{"formula": "zincblende magnesium telluride", "case": "shear strain of +2.25% between the [001] and [110] directions", "xc": "HSE06", "calculated band gap [eV]": 3.20, "experiment": "unstrained MgTe (F-43m): band gap = 3.5 eV (quoted in the Experimental column of Table 1)"}
{"formula": "CrB-type CaSi", "sg": "Cmcm", "case": "-1% uniaxial strain along [100]", "xc": "r2SCAN", "volume per atom [Å^3/atom]": 23.6, "experiment": "unstrained CaSi (Cmcm): volume = 24.22 Å³/atom (diffraction)"}
{"formula": "V4Ir6AlIn", "sg": "I4/mmm", "xc": "PBEsol", "bulk modulus B0 [GPa]": 266}
{"formula": "K2CsI2Br", "sg": "Immm", "xc": "PET-OMat-S (machine-learned potential)", "remark": "without LO-TO splitting", "top zone-centre optical mode [cm-1]": 100}
{"formula": "Hf2RhCu3", "sg": "P4mm", "xc": "PBEsol", "volume per atom [Å^3/atom]": 14.9}
{"formula": "CuAg2C3N3S3", "sg": "Cm", "case": "+3.6% isotropic strain within the (001) plane", "xc": "HSE06", "calculated band gap [eV]": 3.17}
{"formula": "Pb4SnS3Se2", "sg": "Imm2", "case": "-2% isotropic strain within the (100) plane", "xc": "GW (G0W0 from HSE06)", "remark": "doubtful: the gap is so narrow that the bands may be crossed or inverted", "calculated band gap [eV]": 0.13}
{"formula": "Be4Se3O", "sg": "P-43m", "xc": "mBEEF", "conduction-band effective mass [m₀]": 0.41}
{"formula": "BaYAgS2Se", "sg": "Cmcm", "xc": "r2SCAN", "calculated lowest direct bandgap [eV]": 2.012}
{"formula": "Sc4SnC2Sb", "sg": "P-6m2", "xc": "HSE06", "remark": "without LO-TO splitting", "top zone-centre optical mode [cm-1]": 552}
{"formula": "HfNbInC", "sg": "P-3m1", "xc": "MS-PBEl", "density of electronic states g(E) within roughly 0.2 eV on either side of the Fermi level [states/eV per atom]": 0.263}
{"formula": "BaRh2Sn2", "sg": "I4/mmm", "xc": "SevenNet-l3i5 (machine-learned potential)", "lowest zone-center optical phonon frequency (negative if imaginary) [cm-1]": 36.08}